DFT results

Formula; Space group; Case; Method; Remark; Calculated band gap [eV]; observed
RbSrSb; P63/mmc; on the lattice of KSrSb; HSE12; -; 1.29; -
Ba2ZrS2Te2; I4/mmm; +3% uniaxial strain along [001]; mBEEF; -; 0.51; -
Ba2Ir3Pt; R-3m; -; r²SCAN; -; 0.00; -
LaCmBr3Cl3; P-6; +3% uniaxial strain along [11-20], other dimensions held; r2SCAN50; -; 7.65; -
Zr2Nb3CrN6; P3m1; spins alternating (0001) planes; HSE03; -; 0.00; -
ZrNiZnSi2; I-4m2; -; TM; -; 0.00; -
TcCuF6; R-3; -0.75% biaxial strain in the (0001) plane; OFR2; -; 0.00; -
Fe2PtAl3; P4/mmm; -; HSE06; -; 0.00; -
In2Ga3Al2P7; R3m; -; HSE06; -; 1.87; -
Mg4Au3Sn; R-3m; on the lattice of Mg4Au3Ga; MS-PBEl; -; 0.00; -
Au2HgSiSeTe3; P1; on the lattice of Ag2HgSiSeTe3; HSE06; -; 0.67; -
ZnO; P63mc; -; GW (G₀W₀@PBE); -; 1.83; ZnO (phase not stated): band gap 3.2 eV (probably optical gap)
TiGeSi2O8; Pm; -; GW (G₀W₀@r2SCAN); -; 3.56; -
Mg2Cu3ZnS6; P2/m; -; PBEsol; -; 0.00; -
L12 TiAl3; Pm-3m; +0.75% biaxial strain in the (001) plane; WC; -; 0.00; unstrained TiAl3 (phase not stated): band gap 0 eV (metallic, no gap)
ZnHg2Te3; Cmc21; -; r²SCAN; doubtful; 0.21; -
LaRhPdSbAs; P4/nmm; -; WC; -; 0.00; -
CaSn2S3; P-3m1; at 4.5 GPa; HSE06; -; 0.68; -
Cs3RhF6; C2/m; -; HSE06; -; 4.71; -
SiGeSb2Se6; R-3; R-3 order with 100% unlike pairs; revPBE0; -; 1.65; -
RbCoBiCl6; P312; spins alternating (10-11) planes; HSE06; doubtful: the cells may be in different spin or electronic states, so their differences needn't come from the stated change; 4.16; -
Cd2HgS2Te; I-4m2; -; PBEsol0; -; 1.52; -
Sc4Sb2PSe; P4/mmm; -; HSE06; -; 0.00; -
InB6N4As3; Imm2; -; LDA; -; 0.00; -
HfZrCu2Ga2; P-6m2; +1% uniaxial strain along [0001]; HSE06; -; 0.00; -
GeI3; R-3; -; r2SCAN+D3(BJ); -; 2.09; -
diantimony tritelluride (Sb2Te3); Fmm2; -; rev-vdW-DF2; -; 0.00; Sb2Te3 (R-3m): band gap 0.28 eV
Hf2CrMn3; R-3m; +2.4% biaxial strain in the (10-10) plane; PBEsol+DMFT; -; 0.00; -
Ca2Ru2N3; C2/m; -; PBEsol+DMFT; -; 0.00; -
zircon gadolinium orthovanadate; -; +1.5% biaxial strain in the (100) plane, other dimensions held; HSE06; -; 4.38; -
lanthanum zirconium oxide (La2Zr2O7); Fd-3m; -; PBEsol; -; 3.89; -
BaPd2S4; P21/m; -; PBEsol; -; 0.85; -